Compound	Symmetry	System	Method	Result	experiment
α-As2BaZn2	Pnma	-	AM05	average volume per atom 22.6 Å^3/atom	volume = 23.19 Å³/atom (diffraction)
PtSe2 (platinum diselenide)	P-3m1	-	HSEsol	calculated smallest valence-to-conduction band separation at the same k-point 0.87 eV	-
Rb4Ge(P2S6)2	C2/c	on the r2SCAN+rVV10 structure	HSE06 with spin-orbit coupling	calculated smallest valence-to-conduction band separation at the same k-point 3.20 eV	-
PtAs2 (platinum diarsenide)	Pa-3	-	PBE+D3	shear modulus of a randomly oriented polycrystal 90.4 GPa; E_iso 226 GPa; aggregate Poisson's ratio 0.251; C11 319 GPa; C12 67.7 GPa; C13 67.7 GPa	-
cubic niobium stannide	-	-	PBE0	E_f -0.28 eV/atom	NbSn0.3333 (alloy, Pm-3n): formation enthalpy = -21.59 kJ/mol (298 K, Knudsen effusion mass spectrometry at high temperature)
NaInSe2	R-3m	-	r2SCAN+D4	cell length a 3.984 Å; lattice constant c 20.749 Å	a = 3.972, c = 20.89 Å (powder, X-ray diffraction)
SmAlO3	Pnma	-	AM05	cell length a 5.302 Å; unit-cell parameter b 7.464 Å; lattice constant c 5.269 Å	a = 5.29, b = 7.474, c = 5.291 Å (diffraction, on the paper's own axes)
hcp cobalt	-	-	rVV10	average volume per atom 11.0 Å^3/atom	volume = 11.07 Å³/atom (diffraction)
Ga2Ru	Fddd	-	B3LYP	calculated smallest valence-to-conduction band separation at the same k-point 1.50 eV	-
Na2Ti6O13	C2/m	on the r2SCAN structure	TASK	calculated bandgap 3.86 eV	band gap = 3.5 eV (powder)
zinc-blende HgSe	F-43m	-	BEEF-vdW	bulk modulus B_0 37 GPa	bulk modulus = 51.7 GPa (zincblende)
alpha-SnSe	Pnma	on the r2SCAN+rVV10 structure	CAM-B3LYP	calculated bandgap 3.31 eV	band gap = 0.88 eV (polycrystal, 95% dense, UV-Vis-NIR reflectance)
tetragonal AuCsI3 perovskite	I4/mmm	-	hybrid DFT (HSE06)	cell length a 8.457 Å; lattice constant c 12.487 Å	a = 8.285, c = 12.085 Å (tetragonal distorted perovskite, single crystal, 298 K, single-crystal X-ray diffraction)
alpha-sodium trioxovanadate(V)	C2/c	-	r2SCAN+rVV10	average volume per atom 13.4 Å^3/atom	NaVO3 (Cc): volume = 13.74 Å³/atom (diffraction)
weissbergite (thallium antimony sulfide)	P-1	-	DFT (r2SCAN)	cell length a 6.245 Å; unit-cell parameter b 6.450 Å; lattice constant c 11.872 Å; unit cell angle ∠(b, c) 101.13 °; lattice angle β 97.42 °; γ 104.02 °	a = 6.123, b = 6.293, c = 11.838 Å (on the paper's own axes)
yttrium aluminum garnet (Y3Al5O12)	-	-	vdW-DF3-opt2	shear modulus of a randomly oriented polycrystal 107 GPa; E_iso 267 GPa; aggregate Poisson's ratio 0.252; C11 318 GPa; C12 109 GPa; C13 109 GPa	shear modulus = 115.7 GPa (ceramic), Young's modulus = 300 GPa (ceramic), Poisson's ratio = 0.25 (garnet, single crystal, laser rod material), C11 = 333 GPa (cubic), C12 = 111 GPa (single crystal)